Simulation summary

Compound & Symmetry & Case & Method & Remark & Result & experimental value \\
\hline
Cs4AuCuAs2 & C2/m & - & CAM-B3LYP & - & calculated max. energy gap near E_F 4.184 eV; calculated HOMO-LUMO gap 4.184 eV & - \\
In3Ga3Al2P8 & Pmm2, no. 25 & - & hybrid DFT (HSE06) & - & calculated max. energy gap near E_F 2.124 eV; calculated HOMO-LUMO gap 2.124 eV & - \\
Cd3ZnS3Te & Cm, no. 8 & (010)-oriented surface, 10.3 Å slab & EV93 & - & calculated minimum vertical band gap 1.993 eV & - \\
tetradymite-type Sb2SeTe2 & - & In_Sb, site fraction 1/14 & HSE12s & - & calculated max. energy gap near E_F 0.615 eV; calculated HOMO-LUMO gap 0.615 eV & undoped Sb2SeTe2 (R-3m): band gap 0.34 eV (296 K, optical transmission) \\
InGa2P2Sb & Imm2, no. 44 & (010)-oriented surface, 10.3 Å slab & DFT (LDA) & doubtful: the gap is so narrow that the bands may be crossed or inverted & calculated minimum vertical band gap 0.153 eV & - \\
Ca2Ru3O8 & P1, no. 1 & Sb_Ru (site 2 of 3), site fraction 1/6 & DFT (LDA) & doubtful: it includes the strain energy of another functional's geometry & substitution energy E_sub -1.06 eV & - \\
Mg4Zn3CdTe8 & C2 & - & DFT (r2SCAN) & - & formation energy per atom -0.80 eV/atom & - \\
MnCrAlO4 spinel & Imma, no. 74 & Cr_Al^{0}, 28-site supercell & r2SCAN+rVV10 & - & net spin magnetization integrated over the cell 5 μ_B; largest local spin magnetic moment μ_spin 4.115 μ_B & - \\
Ba2Zn4Si3GeO14 & Pm & - & DFT (r2SCAN) & - & CBM effective mass 0.42 m0 & - \\
K2Pb2O3 & I213, no. 199 & Sn_Pb, site fraction 1/8 & DFT (LDA) & - & calculated max. energy gap near E_F 1.405 eV; calculated HOMO-LUMO gap 1.405 eV & - \\
Mg3Zn4Se7 & R3m, no. 160 & - & DFT-PBEsol & - & calculated max. energy gap near E_F 1.456 eV; calculated HOMO-LUMO gap 1.456 eV & - \\
Sr3SSe2 & P-3m1, no. 164 & (11-20)-oriented surface, 8.7 Å slab & hybrid DFT (HSE06) & - & calculated band gap 2.85 eV & - \\
Mg4RhNi & I422, no. 97 & (100)-oriented surface, 12.4 Å slab & DFT (r2SCAN) & - & γ_surf 1.47 J m⁻² & - \\
Zr2NiAsP & P63/mmc, no. 194 & - & DFT-PBEsol & - & mean atomic volume 16.3 Å^3/atom & - \\
Pb7Ga2 & P-31m, no. 162 & - & DFT (r2SCAN) & - & mean atomic volume 28.9 Å^3/atom & - \\
USbTe & P4/nmm, no. 129 & H_i^{0}, 24-atom simulation cell, with respect to the elemental phases & MACE-MPA-0 (machine-learned potential) & - & ΔE_f 0.26 eV & - \\